DFT results

Within GGA-PBEsol, monoclinic Ge2Te7Ti2 in No. 12 is found to have a density of 5.954 g/cm³, a mean distance to the nearest neighbour of 2.743 Å, a lattice constant a of 6.745 Å, a lattice constant b of 12.29 Å, a lattice constant c of 7.853 Å and a β of the conventional cell of 103.7 °.

Within GGA-PBEsol, trigonal Se2TeZn3 in No. 156 is found to have a formation energy of -0.55 eV per atom.

rhombohedral S8Ti3Zr in No. 166 was studied in TASK, where its computed band gap equals 0.62 eV.

tetragonal InLa2Ni4Si3 in No. 115 ([100] axis strained by -4.5%, remaining dimensions unchanged) was studied in r²SCAN, where its mean distance to the nearest neighbour equals 2.491 Å, its shortest distance from La to its first shell of neighbours equals 3.054 Å and its longest distance from La to its first shell of neighbours equals 3.528 Å.

Within rMS-RPBEl, orthorhombic C3GeSi in No. 44 (P = 7.5 GPa) is found to have a density of states within about 0.2 eV of the Fermi level of 0.072 states/eV per atom.

Within PET-OMat-S (machine-learned potential), Pd2Sn in P63/mmc is found to have a formation energy of -0.51 eV per atom.

Within rVV10, orthorhombic BrIrTe in No. 59 is found to have a volume of 26.4 Å³ per atom.

NbMnPtAl in F-43m was studied in r2SCAN+SOC, where its computed band gap equals 0.00 eV.

rhombohedral CoPd3Ru2 in No. 155 was studied in r²SCAN, where its net magnetic moment equals 0.49 μB per atom.

tetragonal CoPdTi6 in No. 139 was studied in SevenNet-l3i5 (machine-learned potential) (remark: doubtful: it relaxed to a cell whose proportions differ from the given one's by over 8%; without LO-TO splitting), where its highest zone-center phonon frequency equals 231 cm⁻¹.

monoclinic CdLi2S2SiTe2 in No. 5 (same cell size and shape as Li2ZnSiS2Te2) was studied in PET-OMat-S (machine-learned potential), where its bulk modulus equals 44 GPa.

hexagonal PtSbU in No. 194 was studied in LDA, where its formation energy equals -0.42 eV per atom.

Within MACE-MPA-0 (machine-learned potential), tetragonal GdMg2Pd in No. 139 (remark: doubtful) is found to have a bulk modulus of 64 GPa.

Within MS-B86bl, hexagonal AlPd2Ti in No. 194 (remark: doubtful: it includes the strain energy of another functional's geometry) is found to have a formation energy of -0.76 eV per atom.

antifluorite Cl6K2Sn (+2% (001) biaxial strain) was studied in GGA-PBEsol, where its volume equals 27.6 Å³ per atom. Experiment gives unstrained Cl6K2Sn (Fm-3m) a volume of 27.45 Å³/atom (diffraction).

CaNiF6 in R-3 (+2.4% biaxial strain in the (11-20) plane) was studied in r²SCAN, where its volume equals 12.9 Å³ per atom.